DFT results

Within r²SCAN+U, normal spinel zinc iron oxide is found to have a volume of 10.8 Å³/atom. When it is measured, the volume is 10.74 Å³/atom (diffraction). Si13As9 in P2/m, #10 was studied in r2SCAN meta-GGA, where its volume equals 25.5 Å³/atom. Within PBE0, Ba2SiO3(CN2) in R-3c, #167 (no spin) is found to have a volume of 18.6 Å³/atom. scandium iridium oxide (ScIrO3) in R3c, #161 was studied in r2SCAN meta-GGA, where its volume equals 11.2 Å³/atom. Within r2SCAN meta-GGA, the Pd-Zn compound PdZn in Cmmm, #65 is found to have a volume of 14.0 Å³/atom. Experiment gives PdZn (P4/mmm) a volume of 14.06 Å³/atom (diffraction). Within r2SCAN meta-GGA, RbKHfTaON3 in Pbca, #61 is found to have a volume of 19.3 Å³/atom. lanthanum titanium tungsten oxide (La4Ti2W7O27) in P321, #150 was studied in r2SCAN meta-GGA, where its volume equals 13.2 Å³/atom. Within r2SCAN meta-GGA, silicon ditelluride (SiTe2) in I41/acd, #142 is found to have a volume of 36.1 Å³/atom. CuSiTe2 in C2/m, #12 was studied in r²SCAN+rVV10, where its volume equals 26.4 Å³/atom. Within r²SCAN+U, manganese platinum oxide (Mn2PtO6) in Pbcn, #60 is found to have a volume of 9.7 Å³/atom. vanadium dioxide fluoride (VO2F) in Cc, #9 was studied in r2SCAN meta-GGA, where its volume equals 12.2 Å³/atom. Within r²SCAN+rVV10, Re4PS8Br2 in P-1, #2 is found to have a volume of 22.0 Å³/atom. calcium gallium phosphide (CaGa2P2) in P63/mmc, #194 was studied in HSE06 hybrid DFT, where its volume equals 21.1 Å³/atom. Within r2SCAN meta-GGA, zirconium titanium silicide (ZrTiSi) in P-62m, #189 is found to have a volume of 17.6 Å³/atom. Within r²SCAN+D4, niobium(IV) iodide (NbI4) in Cmc21, #36 is found to have a volume of 37.6 Å³/atom. lithium platinum telluride (LiPt4Te4) in R-3m, #166 was studied in r²SCAN+D4, where its volume equals 21.7 Å³/atom. Within DFT (PBEsol), the Ac-Ag-Al compound Ac2Ag3Al5 in P4mm, #99 is found to have a volume of 21.8 Å³/atom. Within HSE06 hybrid DFT, Na3BSe3 in C2/c is found to have a volume of 23.9 Å³/atom. Within r2SCAN meta-GGA, CuBe3GaO5 in R3m is found to have a volume of 8.4 Å³/atom. cesium tantalum antimonide (Cs3TaSb8) in C2, #5 was studied in r²SCAN+rVV10, where its volume equals 45.2 Å³/atom. Within r2SCAN meta-GGA, the Ta-Nb-Cd compound TaNb4Cd5 in Amm2, #38 is found to have a volume of 19.5 Å³/atom. MgZnSc3SbS8 in R3m, #160 was studied in HSE06 hybrid DFT, where its volume equals 21.8 Å³/atom. Ga8As7P in F-43m, #216 was studied in r2SCAN meta-GGA, where its volume equals 22.4 Å³/atom. Within r2SCAN meta-GGA, titanium tantalum carbide (Ti7Ta5C9) in Cm, #8 is found to have a volume of 11.7 Å³/atom.